{"compound": "HfSn3S8", "space_group": "Pm", "method": "HSE06+D3(BJ)", "calculated widest DOS gap near the Fermi level E_F [eV]": 1.101, "calculated HOMO-LUMO gap [eV]": 1.101}
{"compound": "Cd4HgZnTe6", "space_group": "R3", "method": "DD-r2SCANH", "calculated widest DOS gap near the Fermi level E_F [eV]": 1.495, "calculated HOMO-LUMO gap [eV]": 1.495}
{"compound": "2H β-GaSe", "system": "Pd atom occupying a Ga lattice site (Pd_Ga), substituted fraction x = 1/16", "measured": "undoped GaSe (hexagonal, P63/mmc): band gap 2.09 eV", "method": "r2SCAN+D3(BJ)", "remark": "doubtful: the moment doesn't fit the electron count, so bands are partly filled on this k-mesh", "calculated widest DOS gap near the Fermi level E_F [eV]": 0.614, "calculated HOMO-LUMO gap [eV]": 0.000}
{"compound": "MgZnSSe", "space_group": "Cm", "system": "Cu substituting for Zn (site 1 of 3), 1 in 9", "method": "DFT-HSE06", "calculated widest DOS gap near the Fermi level E_F [eV]": 1.970, "calculated HOMO-LUMO gap [eV]": 0.690, "total magnetic moment per cell [μB]": 1, "maximum spin magnetic moment on a single atom [μB]": 0.472}
{"compound": "SrCaHf2O6", "space_group": "Imm2", "method": "DFT-PBEsol", "calculated widest DOS gap near the Fermi level E_F [eV]": 4.036, "calculated HOMO-LUMO gap [eV]": 4.036}
{"compound": "CsTiTe2", "space_group": "C2/c", "system": "neutral Cs self-interstitial (Cs_i), 32-site supercell", "method": "DFT-HSE06", "remark": "doubtful", "calculated widest DOS gap near the Fermi level E_F [eV]": 1.056, "calculated HOMO-LUMO gap [eV]": 1.056}
{"compound": "Cu2Al2Se3Te", "space_group": "C2", "system": "Br atom occupying a Se lattice site (Br_Se) (site 2 of 2), substituted fraction x = 1/12", "method": "DFT-HSE06", "calculated widest DOS gap near the Fermi level E_F [eV]": 1.676, "calculated HOMO-LUMO gap [eV]": 0.000}
{"compound": "Sb2S2Se", "space_group": "R3m", "system": "Cl atom occupying a Se lattice site (Cl_Se), substituted fraction x = 1/7", "measured": "Sb2S2Se (alloy, Pnma): band gap 1.42 eV (film, optical transmission)", "method": "HSE06+D3(BJ)", "calculated widest DOS gap near the Fermi level E_F [eV]": 0.966, "calculated HOMO-LUMO gap [eV]": 0.000}
{"compound": "Ba3VO5", "space_group": "I4/mcm", "system": "neutral Ba interstitial, 36-atom cell", "method": "optPBE-vdW", "remark": "doubtful", "calculated widest DOS gap near the Fermi level E_F [eV]": 2.027}
{"compound": "Rb2TeCl2Br4", "space_group": "I4/m", "method": "DFT-HSE06", "calculated widest DOS gap near the Fermi level E_F [eV]": 2.816, "calculated HOMO-LUMO gap [eV]": 2.816}
{"compound": "chalcopyrite CuAlS2", "system": "B atom occupying an Al lattice site (B_Al), 12.5% B-doped", "measured": "undoped CuAlS2 (I-42d): band gap 3.5 eV (optical absorption and thermoreflectance)", "method": "WC", "calculated widest DOS gap near the Fermi level E_F [eV]": 1.782, "calculated HOMO-LUMO gap [eV]": 1.782}
{"compound": "Ga6AlAs7", "space_group": "Imm2", "method": "MS0", "calculated widest DOS gap near the Fermi level E_F [eV]": 1.041, "calculated HOMO-LUMO gap [eV]": 1.041}
{"compound": "YSeF", "space_group": "P21/m", "method": "DFT-HSE06", "calculated widest DOS gap near the Fermi level E_F [eV]": 3.054, "calculated HOMO-LUMO gap [eV]": 3.054}
{"compound": "HfGeSi2O8", "space_group": "Immm", "system": "neutral O monovacancy (V_O) (next to 1 Ge, 1 Hf and 1 Si), 36-site supercell", "method": "DD-r2SCANH", "calculated widest DOS gap near the Fermi level E_F [eV]": 4.744, "calculated HOMO-LUMO gap [eV]": 4.744}
{"compound": "H2VSeO5", "space_group": "P-1", "method": "rVV10", "calculated widest DOS gap near the Fermi level E_F [eV]": 1.816, "calculated HOMO-LUMO gap [eV]": 0.764}
{"compound": "In4P3Sb", "space_group": "Amm2", "system": "Te atom occupying a Sb lattice site (Te_Sb), substituted fraction x = 1/4", "method": "r2SCAN+rVV10", "calculated widest DOS gap near the Fermi level E_F [eV]": 0.279, "calculated HOMO-LUMO gap [eV]": 0.000}